First-principles data

vdW-DF-cx predicts that cobalt triantimonide skutterudite has an aggregate shear modulus of 61.8 GPa, an isotropic modulus of elasticity E of 152 GPa, an isotropic Poisson's ratio of 0.229, a C11 of 199 GPa, a C12 of 40.6 GPa and a C13 of 40.6 GPa. In experiments on CoSb3 (Im-3), the shear modulus is 61 GPa (skutterudite, 298 K, 99% dense), the Young's modulus is 148 GPa (ultrasound and nanoindentation) and the Poisson's ratio is 0.2 (skutterudite, 298 K, 99% dense).
PET-MAD (a learned potential that was trained on r2SCAN), at its own relaxed structure and not DFT's gives chiolite (Al3Na5F14) an atomic volume of 11 Å³/atom. As measured, Al3Na5F14 (P4/mnc) has a volume of 11.63 Å³/atom (diffraction).
HSEsol gives Ga3Pr3Ge2O10S3 (P-62c, #190) an a of 10.008 Å and a cell parameter along the c axis of 7.354 Å.
G₀W₀@r2SCAN predicts that Pb2RbCl5 (P21/c, #14) (geometry optimized at the r²SCAN+rVV10 level) has a calculated minimum direct energy gap of 5.78 eV. As measured, Pb2RbCl5 (P21/c) has a band gap of 4.83 eV (monoclinic).
optB88-vdW gives zincblende copper(I) iodide a zone-centre transverse optical phonon frequency of 125 cm⁻¹. In experiments on it, the zone-centre TO phonon is 16.6 meV (zincblende, 4 K).
rev-vdW-DF2 predicts that C15 Ir2Gd has an atomic volume of 18 Å³/atom. As measured, it has a volume of 17.93 Å³/atom (diffraction).
r2SCAN+rVV10 gives sodium trititanate (Na2Ti3O7) (P21/m, #11) a formation energy from the elements of -3.1 eV atom⁻¹. Experimentally, it has a formation enthalpy of -3489.5 kJ/mol (298 K).
PBE0 predicts that yellow-phase cesium tin iodide has an a of 10.758 Å, a unit-cell parameter b of 4.786 Å and a cell parameter along the c axis of 17.947 Å. In experiments on it, a = 10.35, b = 4.763, c = 17.684 Å (300 K, diffraction, on the paper's own axes).
optB86b-vdW gives NiO (Fm-3m) a formation energy from the elements of -0.8 eV atom⁻¹. As measured, it has a formation enthalpy of -239.7 kJ/mol (rocksalt, 298 K).
PBE0 gives Th3Si2 (P4/mbm, #127) an atomic volume of 26 Å³/atom. When it is measured, the volume is 25.50 Å³/atom (diffraction).
LAK gives Heusler Ru2MnGa (Fm-3m) an atomic volume of 14 Å³/atom.
rev-vdW-DF2 gives Ca4GdO(BO3)3 (Cm) an atomic volume of 13 Å³/atom. When Ca4GdO(BO3)3 (Cm) is measured, the volume is 12.49 Å³/atom (diffraction).
r²SCAN gives Ag2In2GeSe6 (Cc) a formation energy from the elements of -0.5 eV atom⁻¹.
CAM-B3LYP predicts that orthorhombic ZnSb (Pbca) (on the r2SCAN structure) has a calculated minimum direct energy gap of 3.04 eV.
LAK predicts that Ca12Al14O33 (I-4) (remark: without LO-TO splitting) has a maximum zone-center phonon frequency (no LO-TO splitting) of 938 cm⁻¹.
B3LYP predicts that Hg3Cs2I8 (Cm, #8) (geometry optimized at the r²SCAN+rVV10 level) (remark: it relaxed far from the starting structure) has a calculated minimum direct energy gap of 2.89 eV.
BLYP predicts that black orthorhombic cesium lead iodide has a formation energy from the elements of -1.1 eV atom⁻¹. Experiment gives it a formation enthalpy of -538.9 kJ/mol, or -1.117 eV/atom (solution calorimetry in DMSO).
PET-OMat, harmonic, on a structure that the potential relaxed and DFT didn't predicts that beryllium (Be) (P63/mmc, #194) (remark: without LO-TO splitting) has a maximum zone-center phonon frequency (no LO-TO splitting) of 726 cm⁻¹.
LDA gives monoclinic gallium(III) sulfide an a of 10.929 Å, a unit-cell parameter b of 6.293 Å, a cell parameter along the c axis of 6.935 Å and a crystallographic angle β of 121.04 deg. Measurements on Ga2S3 (Cc) find a = 11.117, b = 6.404, c = 7.03 Å (powder, X-ray diffraction, on the paper's own axes).
LDA predicts that AuI (P42/ncm) has an atomic volume of 29 Å³/atom. As measured, AuI (P42/ncm) has a volume of 32.48 Å³/atom (diffraction).
SCAN gives Cr5Ge3 (I4/mcm, #140) (remark: in its own antiferromagnetic order) a magnetic moment of 0.0 μB/atom.
SCAN predicts that thallium(I) telluride (Tl2Te) (C2/c, #15) has a formation energy from the elements of -0.3 eV atom⁻¹. As measured, it has a formation enthalpy of -92 kJ/mol, or -0.318 eV/atom (298 K).
r2SCAN+rVV10, corrected for spin-orbit coupling predicts that BaSn2S5 (Pccn) has a calculated minimum direct energy gap of 2.04 eV.
HSE06 predicts that orthorhombic copper germanate (using r2SCAN+D4 cell and atomic positions) (remark: on the structure from r²SCAN+D4, of the electrons alone, at long wavelengths) has a refractive index of 1.86 and a refractive index anisotropy (Δn) of 0.152.
PBEsol, harmonic, on the crystal relaxed again in that predicts that ilmenite nickel titanate (remark: without LO-TO splitting) has a maximum zone-center phonon frequency (no LO-TO splitting) of 653 cm⁻¹. As measured, it has a highest zone-centre phonon of 705 cm⁻¹ (powder, Raman spectroscopy).
G₀W₀@r2SCAN predicts that 2H-tungsten diselenide (P63/mmc, #194) (geometry optimized at the r²SCAN+rVV10 level) has a calculated energy band gap of 1.5 eV. Experiment gives WSe2 (P63/mmc) a band gap of 1.2 eV (2H, bulk, indirect).
PBE+D3 predicts that B1 chromium nitride (remark: in its own antiferromagnetic order) has a magnetic moment of 0.0 μB/atom.
PBE gives η-Ni2Ti4O a C33 of 271 GPa, a C44 of 71.7 GPa and a C66 of 71.7 GPa.
G₀W₀@r2SCAN predicts that Bi2SrO6 (P-31m, #162) (based on the r2SCAN crystal structure) has a calculated minimum direct energy gap of 3.35 eV.
HSE06+D3 gives Ga4Mn (Im-3m, #229) an a of 5.561 Å. Experimentally, Ga4Mn (Im-3m) has a = 5.596 Å (cubic PtHg4 type, 300 K, powder X-ray diffraction).
vdW-DF3-opt2 predicts that cubic V4GaSe8 has an a of 10.138 Å. When it is measured, a = 10.141 Å (cubic lacunar spinel, powder, 300 K, x-ray diffraction).
PBE+D3 predicts that B1 hafnium carbide has an aggregate shear modulus of 190 GPa, an isotropic modulus of elasticity E of 453 GPa, an isotropic Poisson's ratio of 0.190, a C11 of 533 GPa, a C12 of 99.7 GPa and a C13 of 99.7 GPa. Experimentally, it has a shear modulus of 186 GPa (average shear modulus), a Young's modulus of 460 GPa, a Poisson's ratio of 0.166 (ceramic), a C11 of 500 GPa (B1 NaCl, 298 K) and a C12 of 114 GPa (B1 NaCl, 298 K).